Task: estimate the HSE06 result for Ba$_4$BiSbO in I4mm.
Answer: calculated VBM–CBM gap 1.1 eV

Q: What does HSE06 give for K$_2$PtAs$_2$ in Cmcm?
A: The calculated VBM–CBM gap is 0.9 eV.

Q: What does r²SCAN give for CePmO$_2$Te in I4mm (remark: 4f levels left out)?
A: The calculated VBM–CBM gap is 0.6 eV.

Q: What does HSE06 give for Sr$_2$CuF$_8$ in C2/m?
A: The calculated VBM–CBM gap is 0.0 eV.

Task: estimate the HSE06 result for Na$_2$MgScF$_7$ in Imma.
Answer: calculated VBM–CBM gap 8.7 eV

Q: What does GW (G₀W₀@r2SCAN) give for wadsleyite-type Zn$_2$SiO$_4$?
A: The calculated VBM–CBM gap is 4.9 eV.
Measurements on Zn2SiO4 (willemite, R-3) find a band gap of 5.4 eV.

Task: estimate the HSE06 result for Ni$_2$Fe$_3$Sb(PO$_4$)$_6$ in R3.
Answer: calculated VBM–CBM gap 4.1 eV

Task: estimate the HSE06 result for AsCsEuS3 in P21/c, #14.
Answer: calculated VBM–CBM gap 2.1 eV
In the lab, it shows a band gap of 2.0 eV.

Q: What does r²SCAN give for HfGaAl$_6$ in Cmmm?
A: The calculated VBM–CBM gap is 0.0 eV.

Task: estimate the r²SCAN result for Y$_3$Pd$_5$ in Cmcm.
Answer: calculated VBM–CBM gap 0.0 eV

Task: estimate the r²SCAN result for Na$_4$SeO$_5$ in P-1.
Answer: calculated VBM–CBM gap 2.1 eV

Task: estimate the r²SCAN result for Zr$_5$Bi in Cmmm.
Answer: calculated VBM–CBM gap 0.0 eV